When CdZn2SSe2 (Cm) (-1% uniaxial strain along [100]) is calculated with PBE, the volume is 24.0 A^3/atom.

When Mg3ScGaO6 (R3m) (+0.75% shear strain between [1-100] and [0001]) is calculated with r²SCAN, the directional harmonic mean hole mass ⟨1/m_h*⟩⁻¹ is 1.298 mₑ.

We ran rev-vdW-DF2 on MnSnN2 (P3m1) and found that its formation energy from the elements is 0.05 eV atom⁻¹.

We ran r²SCAN on CoPt2NiSi4 (Pm) and found that its mass per unit volume is 9.627 g/cc, its average nearest-neighbor distance is 2.319 Å, its a is 5.278 Å, its cell length b is 3.455 Å, its length of lattice vector c is 5.865 Å and its lattice parameter β (conventional cell) is 90.51 degrees.

When Pb3WO5BrCl (Cmcm) is calculated with r²SCAN+SOC, the volume is 19.1 A^3/atom.

We ran PBE on LaAlO3 (I4/mcm) and found that its static dielectric constant ε_0 is 29.7. Experimentally, LaAlO3 (phase not stated) has a static permittivity of 25.

We ran rev-vdW-DF2 on ScNi6AsP3 (P-6m2) (+1.2% uniaxial strain along [0001]) and found that its density of states within about 0.4 eV of the Fermi energy is 0.548 states/eV per atom, its ΔE vs. the undeformed cell is 0.891 meV per atom and its uniaxial normal stress (compression negative) is 2.085 GPa.

We ran WC on K2PdC2 (P-3m1) (-2.25% biaxial strain in the (10-10) plane, other dimensions held) and found that its calculated E_g^dir is 1.228 eV. As measured, unstrained K2PdC2 (P-3m1) has a smallest direct gap of 2.55 eV (powder, diffuse reflectance).

When K2IBr (P4/mmm) is calculated with LDA, the calculated E_g^dir is 3.016 eV.

When GaAl3As4 (Amm2) is calculated with PBEsol, the a is 4.018 Å, the cell length b is 8.030 Å, the length of lattice vector c is 11.34 Å, the mass per unit volume is 4.087 g/cc, the average nearest-neighbor distance is 2.457 Å and the d_min(As–first shell) is 2.455 Å.

When TiTaSi4 (Amm2) (+1.5% biaxial strain in the (001) plane) is calculated with PBE, the density of states within about 0.2 eV of the Fermi energy is 0.435 states/eV per atom.

We ran HSE06@PBE on α-silicon nitride (-1% biaxial strain in the (0001) plane) and found that its calculated E_gap is 6.33 eV. When unstrained Si3N4 (P31c) is measured, the optical gap is 5.6 eV (powder, diffuse reflectance edge).

When TiGeC2 (P63mc) (+0.8% biaxial strain in the (0001) plane) is calculated with LDA, the a is 3.258 Å, the length of lattice vector c is 10.72 Å, the mass per unit volume is 4.872 g/cc, the average nearest-neighbor distance is 1.991 Å, the d_min(C–first shell) is 1.982 Å and the distance from carbon to the furthest atom in its first coordination sphere is 2.040 Å.

When ordered Zr0.5Hf0.5O2 (P-4m2) (-1% biaxial strain in the (001) plane) is calculated with PBE, the a is 3.576 Å, the length of lattice vector c is 5.285 Å, the mass per unit volume is 8.202 g/cc, the average nearest-neighbor distance is 2.066 Å, the d_min(Zr–first shell) is 2.069 Å and the distance from zirconium to the furthest atom in its first coordination sphere is 2.069 Å.

We ran rev-vdW-DF2 on Ga2ScBN4 (P3m1) and found that its volume is 10.0 A^3/atom.

When ZrSnTe4 (P3m1) (+1.6% biaxial strain in the (0001) plane, other dimensions held) is calculated with PBE+D3(BJ), the average nearest-neighbor distance is 2.936 Å, the d_min(Te–first shell) is 2.920 Å and the distance from tellurium to the furthest atom in its first coordination sphere is 2.958 Å.

When PdNiSi2 (Pmn21) (+1.8% shear strain between [001] and [100]) is calculated with r²SCAN, the density of states within about 0.2 eV of the Fermi energy is 0.291 states/eV per atom.

When TiSiO4 (titanium orthosilicate) (I41md) (at 6 GPa) is calculated with PBEsol, the calculated E_gap is 1.53 eV.

We ran PBE on ordered Zr0.5Ti0.5Br1.5Cl1.5 (P31m) (+1% biaxial strain in the (0001) plane) and found that its magnetic moment per atom is 0.04 μB per atom.

When TiGe (P63/mmc) is calculated with PET-MAD-S 1.6 (machine-learned potential), the volume is 17.9 A^3/atom.

We ran SevenNet-0 (machine-learned potential) on AlB3N2P2 (P3m1) (remark: without LO-TO splitting) and found that its highest optical phonon frequency at Γ is 871 cm^-1.

When Ti4Nb4C5 (Cm) (+2.4% biaxial strain in the (001) plane) is calculated with PBE, the volume is 13.2 A^3/atom.

We ran MS2 on a nanosheet of MoSeTe and found that its work function Φ is 4.79 eV.

We ran SevenNet-0 (machine-learned potential) on Pb3S2Se (I4/mmm) and found that its formation energy from the elements is -0.55 eV atom⁻¹.

When A15 Zr3Sn (Pm-3n) is calculated with PBEsol, the a is 5.570 Å, the mass per unit volume is 7.543 g/cc and the average nearest-neighbor distance is 2.867 Å. Experimentally, Zr3Sn (Pm-3n) has a = 5.63 Å (diffraction).

We ran MACE-MPA-0+D3(BJ) (machine-learned potential) on LiH (Fm-3m) (-3% biaxial strain in the (111) plane, other dimensions held) and found that its ΔE vs. the undeformed cell is 7.424 meV per atom and its average in-plane normal stress (+ tensile, − compressive) is -5.607 GPa.

When CdSnO3 (cadmium metastannate) (R32) (+1% biaxial strain in the (11-20) plane) is calculated with PBE, the ΔE vs. the undeformed cell is 1.343 meV per atom and the average in-plane normal stress (+ tensile, − compressive) is 1.754 GPa.

When Pt3PdGeSi3 (Pm) (+2% uniaxial strain along [010], other dimensions held) is calculated with PBEsol, the density of states within about 0.2 eV of the Fermi energy is 0.245 states/eV per atom, the ΔE vs. the undeformed cell is 4.265 meV per atom and the uniaxial normal stress (compression negative) is 4.596 GPa.

We ran PBEsol on tetragonal tungsten disilicide (I4/mmm) (-0.5% biaxial strain in the (001) plane) and found that its lowest optical phonon frequency at Γ (imaginary shown as negative) is 268.1 cm^-1.

When ordered Hf0.25Ti0.75O2 (Cm) (+6.75% shear strain between [100] and [010]) is calculated with PET-MAD-S 1.6 (machine-learned potential), the ΔE vs. the undeformed cell is 5.847 meV per atom and the τ is 2.283 GPa.

We ran PBEsol+D3(BJ) on B2SbAs (P-4m2) and found that its calculated E_g^dir is 0.800 eV.

When Sr2MnO4 (I4/mmm) is calculated with PBEsol (remark: not the ground state), the magnetic moment per atom is 0.43 μB per atom.